First-principles data

compound & symmetry & system & functional & remark & result & expt. \\
\hline
lanthanum iron aluminum oxide La₂FeAlO₆ & R3̄ & neutral vacancy on the Fe sublattice, supercell of 40 atoms & PBEsol & - & mean outward displacement of first-shell atoms from the defect site 0.117 Å; maximum host-atom displacement Δr_max 0.253 Å & - \\
ordered PbTe₀.₂₅S₀.₇₅ & Pm3̄m & - & MACE-MPA-0 (machine-learned potential) & - & bulk modulus B 45 GPa & - \\
niobium tungsten molybdenum oxide NbWMo₂O₈ & P1 & - & PET-OMat-S (machine-learned potential) & doubtful: it includes the strain energy of another functional's geometry & energy of mixing ΔE_mix (reference states: WMoO₄ and NbMoO₄, both in space group Cm) -13.89 meV per atom & - \\
SiC & R-3m & (11-20) surface, 7.7 Å film & LDA & - & work function Φ 5.1 eV & SiC (phase not stated): work function 4.4 eV \\
corundum-type indium sesquioxide & - & (0001) surface, 4.8 Å thick layer & HSE06 & - & calculated band gap 2.6 eV & bulk In2O3 (corundum type, R-3c): band gap 3.0 eV (approximate) \\
Bi2Te3 & R-3m & sheet, 1 layer & LDA & - & E_vac − E_VBM 5.6 eV & Bi2Te3 (R-3m): ionisation energy 5.3 eV (photoemission threshold) \\
Hf4C3N & R-3m & - & PBE & - & density of electronic states g(E) within roughly 0.4 eV on either side of the Fermi level 0.146 states/eV per atom & - \\
alpha-tungsten diphosphide & - & - & rev-vdW-DF2 & - & atomic volume 15 Å^3/atom & volume 14.60 Å³/atom (diffraction) \\
monoclinic InGaO₃ & C2/m & - & r2SCAN & - & atomic volume 12 Å^3/atom & InGaO3 (P63/mmc): volume 11.42 Å³/atom (diffraction) \\
C15 ZrMo₂ & - & - & PBEsol & - & density of electronic states g(E) within roughly 0.4 eV on either side of the Fermi level 0.625 states/eV per atom & - \\
6H-CdI2 & P-3m1 & sheet, 3 layers & HSE06+D3(BJ) & - & calculated band gap 3.2 eV & bulk CdI2 (phase not stated): band gap 3.48 eV \\
rock-salt lead monoselenide & Fm3̄m & (110) surface, 17.5 Å thick layer & r2SCAN & - & E_vac − E_VBM 4.8 eV & - \\
Hf3Fe3Pb2Ge & P-6 & - & PBEsol & - & net magnetization 0.5 μB/atom & - \\
rutile VO2 & P42/mnm & (100) surface, 6.8 Å film & PBEsol & - & E_surf 0.8 J/m^2 & - \\
ditantalum carbide & Pbcn & - & PBEsol & - & atomic volume 14 Å^3/atom & Ta2C (P-3m1): volume 13.77 Å³/atom (293 K, diffraction) \\
ordered Al₀.₇₅Ga₀.₂₅Te₀.₅Se₀.₂₅S₀.₂₅ & - & freestanding sheet & PET-OMAD-S+D3(BJ) (machine-learned potential) & - & alloy formation energy referenced to the corresponding Al₄Te₂SeS and Ga₄Te₂SeS sheets 11.42 meV per atom & - \\
lead tin oxide PbSnO₂ & P4/nmm & freestanding sheet, layer count 1 & PBE0@PBE & - & calculated smallest direct gap 4.215 eV & - \\
α-cristobalite silicon(IV) oxide & P4₁2₁2 & (001) surface, 7.1 Å thick layer & PBEsol & doubtful: it includes the strain energy of another functional's geometry & E_surf 2.0 J/m^2 & SiO2 (amorphous): mean surface energy 0.259 J/m² (296 K, surface enthalpy, dried precipitated silica gel, heat of solution calorimetry) \\
PtNiGeSi & P4mm & (110) surface, 7.1 Å thick layer & PBE & - & average nearest-neighbor distance ⟨dNN⟩ 2.441 Å; slab thickness between the outermost nuclei 4.886 Å; smallest interatomic separation 2.381 Å & - \\
TaWMo & Fmm2 & - & PBE & - & atomic volume 17 Å^3/atom & - \\
L11 NiCu & R3̄m & (101̄0) surface, 5.7 Å thick layer & PBEsol & - & work function Φ 4.9 eV & - \\
SrAl₄ intermetallic & I4/mmm & Cs atom occupying a Sr lattice site, sublattice concentration 1/5 & PBEsol & - & density of electronic states g(E) within roughly 0.4 eV on either side of the Fermi level 0.276 states/eV per atom & - \\
nickel monoaluminide & - & (110) surface slab, thickness of about 8 Å, with substitution of the outermost Al by Fe & PBE & - & density of electronic states g(E) within roughly 0.2 eV on either side of the Fermi level 0.871 states/eV per atom; spin polarization near EF -43.57 %; largest local magnetic moment (spin contribution) 3.019 Bohr magnetons & - \\
tungsten tantalum oxide WTaO₄ & P4̄2₁m & neutral vacancy on the W sublattice, supercell of 24 atoms & PBE & - & density of electronic states g(E) within roughly 0.4 eV on either side of the Fermi level 0.350 states/eV per atom & - \\
W3Mo2 & Fmmm & (010) surface, 6.7 Å film & PW91 & - & density of electronic states g(E) within roughly 0.2 eV on either side of the Fermi level 0.999 states/eV per atom & - \\
TeSe₅ & P1 & - & rSCAN & - & calculated width of the largest electronic gap close to EF 0.452 eV; calculated energy of the lowest unoccupied state relative to the highest occupied state 0.452 eV & - \\
ullmannite nickel antimonide sulfide & - & (001) surface, 5.9 Å thick layer & PBEsol & - & work function Φ 4.6 eV & - \\
CSi₃ & P3m1 & (112̄0) surface, 10.1 Å thick layer & WC & doubtful: it includes the strain energy of another functional's geometry & E_surf 0.6 J/m^2 & - \\
hexagonal cadmium(II) telluride & - & (112̄0) surface, 11.7 Å thick layer & PBE & - & average nearest-neighbor distance ⟨dNN⟩ 2.823 Å; slab thickness between the outermost nuclei 9.730 Å; smallest interatomic separation 2.785 Å & - \\
stannic sulfide & - & freestanding sheet & LDA & - & E_vac − E_CBM 5.4 eV & - \\
ordered Mg₀.₅Cd₀.₅S & R3m & (112̄0) surface, 8.1 Å thick layer & r2SCAN & - & E_vac − E_CBM 3.6 eV & - \\
MgSn5O6 & Pmm2 & - & SevenNet-l3i5+D3(BJ) (machine-learned potential) & - & formation energy from the elements -1.5 eV/atom & - \\